Crystal  Symmetry  System  expt.  Theory  Remark  VBM depth below vacuum [eV]
CsICl2  R-3m  (10-10) surface, 7.2 Å film  -  DFT-PBEsol  -  5.90
rutile hafnium(IV) oxide  -  (001) slab, slab thickness = 9.6 Å  -  DFT-PBE  -  6.02
PdPtTe4  P21/c, monoclinic  (010) slab, slab thickness = 6.8 Å  -  DFT (LDA)  -  5.05
cristobalite-type germanium(IV) oxide  P41212, tetragonal  (001) slab, slab thickness = 10.8 Å  -  HSE06@PBE  -  9.39
BiNaO2  C2/c, monoclinic  (001) slab, slab thickness = 7.2 Å  -  DFT-PBE  -  4.37
BiSbTe3  -  atomically thin sheet  -  RPBE  -  5.03
ordered GaAs0.5P0.5  Cm, monoclinic  (010) slab, slab thickness = 5.9 Å  -  HSE06@PBE  -  5.87
AlIn2Se2S  -  sheet  -  DFT-PBE  doubtful  5.95
GeSiN2O  P21, monoclinic  (100) slab, slab thickness = 19.2 Å  -  DFT (LDA)  -  7.19
cubic cadmium(II) telluride  -  (110) slab, slab thickness = 9.4 Å  ionisation energy = 5.8 eV ((110) face)  DFT (LDA)  -  5.39
alpha-quartz silicon(IV) oxide  -  (0001) slab, slab thickness = 9.1 Å  SiO2 (amorphous): ionisation energy = 9.4 eV  DFT (r2SCAN)  -  8.71
AlGaInP3  Imm2, orthorhombic  (010) slab, slab thickness = 4.0 Å  -  HSE06@PBE  -  5.98